DFT results

Within r2SCAN+D3(BJ)+SOC, intermetallic TaPd5 (Cmmm) is found to have a cell volume per atom of 15 A^3/atom.
intermetallic Zr2Al (I4/mcm) (on the lattice of Zr2Si) was studied in DFT-r2SCAN, where its bulk resistivity × MFP, c direction equals 9.378 10⁻¹⁶ Ω m².
Sr2Au2Zn3Si3 (strontium gold zinc silicide) (C2) was studied in vdW-DF (remark: doubtful: the cell and its end members may not have kept one structure), where its enthalpy of mixing ΔH_mix from the I4mm end members SrAuZn3 and SrAuSi3 equals 18.82 meV/atom.
Within vdW-DF-cx, Zr2Cd (P63/mmc) (on the lattice of Zr2In) is found to have a calculated bandgap energy of 0.0 eV.
Within DFT-PBEsol, Mg2Zn2SeTe3 (Cm) is found to have a cell volume per atom of 29 A^3/atom.
MgSb2 (magnesium antimonide) (Immm) was studied in DFT-PBEsol, where its Debye temperature from elastic constants equals 236.2 K.
TaTiSi2As2 (P4mm) was studied in MS-PBEl, where its formation enthalpy equals -0.6 eV per atom.
Y2H2SeS3 (Pm) (+1.5% uniaxial strain along [010]) was studied in r2SCAN+D3(BJ) (remark: without LO-TO splitting), where its maximum zone-center phonon frequency (no LO-TO splitting) equals 2647 cm⁻¹.
Fe2CoZn (P4mm) was studied in PET-OMat-S (machine-learned potential) (remark: doubtful: it relaxed to a cell whose proportions differ from the given one's by over 8%), where its cell volume per atom equals 12 A^3/atom.
Within optB86b-vdW, HfV2C2 (R-3m) is found to have a density of electronic states g(E) within roughly 0.2 eV on either side of the Fermi level of 0.446 states/eV per atom.
TiRhPdAg (Pmmm) (on the lattice of ZrRhPdAg) was studied in DFT-r2SCAN (remark: without LO-TO splitting), where its maximum zone-center phonon frequency (no LO-TO splitting) equals 197 cm⁻¹.
Y3AgAl3Ge2 (P-62m) was studied in DFT-PBEsol, where its formation enthalpy equals -0.7 eV per atom.
Cd4SSe3 (R3m) (-2% biaxial strain in the (0001) plane) was studied in PET-OMat-S (machine-learned potential), where its cell volume per atom equals 28 A^3/atom.
Within TM, La2InTe (P4/mmm) is found to have a cell volume per atom of 34 A^3/atom.
TaGe2 (Fddd) was studied in PET-OMat-S (machine-learned potential), where its cell volume per atom equals 17 A^3/atom. In the lab, TaGe2 (P6222) shows a volume of 15.79 Å³/atom (diffraction).
Within r2SCAN+D3(BJ), Zr2Sn2PtS10 (zirconium tin platinum sulfide) (P-3m1) (at 1 GPa) (remark: without LO-TO splitting) is found to have a maximum zone-center phonon frequency (no LO-TO splitting) of 372 cm⁻¹.
intermetallic FeCo2Ga (Fm-3m) (+1.5% uniaxial strain along [111]) was studied in DFT-PBEsol, where its wavenumber of the lowest-lying optical phonon at the Brillouin zone centre (negative if imaginary) equals 208.8 cm⁻¹.
Within PET-MAD-S 1.6 (machine-learned potential), MgZnIn2F6 (magnesium zinc indium fluoride) (Fm-3m) is found to have a cell volume per atom of 14 A^3/atom.
CoO (Cmc21) was studied in AM05, where its density of electronic states g(E) within roughly 0.4 eV on either side of the Fermi level equals 0.971 states/eV per atom and its maximum site-projected spin moment equals 1.897 μB. In experiments on CoO (Fm-3m), the ordered moment is 3.864 μB (for Co, 100 K, neutron powder diffraction).
Within DFT-PBEsol, intermetallic MgTiPdIn (P4mm) is found to have a formation enthalpy of -0.4 eV per atom.
Within LAK, Li4Sr3SnGeN6 (Cm) is found to have an electron band mass of 0.32 m₀.
Within HISS+SOC, FrK3Cl4 (Cmmm) is found to have a calculated E_g^dir of 6.487 eV, a polycrystalline shear modulus in the Voigt-Reuss-Hill approximation of 8.47 GPa, an isotropic Young's modulus in the Voigt–Reuss–Hill (VRH) scheme of 21.64 GPa, a polycrystalline Poisson's ratio ν (Hill average) of 0.278, a longitudinal wave velocity of the polycrystalline aggregate of 3.103 km/s and a S-wave velocity of the polycrystalline material of 1.721 km/s.
Within LAK, Hf4AsGeN2 (P-6m2) is found to have a density of electronic states g(E) within roughly 0.2 eV on either side of the Fermi level of 0.260 states/eV per atom.
GeSi5 (P3m1) (at 1.5 GPa) was studied in DFT-r2SCAN, where its cell volume per atom equals 20 A^3/atom.
chalcopyrite silver aluminum sulfide was studied in DFT-HSE06, where its calculated bandgap energy equals 3.2 eV. Experimentally, it has a band gap of 3.13 eV (chalcopyrite).
Within DFT-HSE06, VAl2F4 (vanadium aluminum fluoride) (I4/mmm) is found to have a cell volume per atom of 18 A^3/atom.
Within TASK, GaAl2BAs4 (R3m) is found to have a direction-averaged hole mass m_h (harmonic mean) of 0.198 m₀.
monoclinic gallium telluride was studied in PET-OMat-S+D3(BJ) (machine-learned potential), where its wavenumber of the lowest-lying optical phonon at the Brillouin zone centre (negative if imaginary) equals 36.78 cm⁻¹.
Al3BN2As2 (P3m1) (on the lattice of Al3BN2P2) was studied in DFT-PBEsol (remark: without LO-TO splitting), where its maximum zone-center phonon frequency (no LO-TO splitting) equals 910 cm⁻¹.
Rb4GaBr5 (I4) was studied in DFT-r2SCAN, where its electron band mass equals 0.74 m₀.
In5Al2As4P3 (R3m) (+2.25% shear strain between [1-100] and [0001]) was studied in DFT-r2SCAN, where its wavenumber of the lowest-lying optical phonon at the Brillouin zone centre (negative if imaginary) equals 28.97 cm⁻¹.
BaCaNi2Si2 (barium calcium nickel silicide) (P4mm) was studied in PET-OMat-S (machine-learned potential), where its cell volume per atom equals 22 A^3/atom.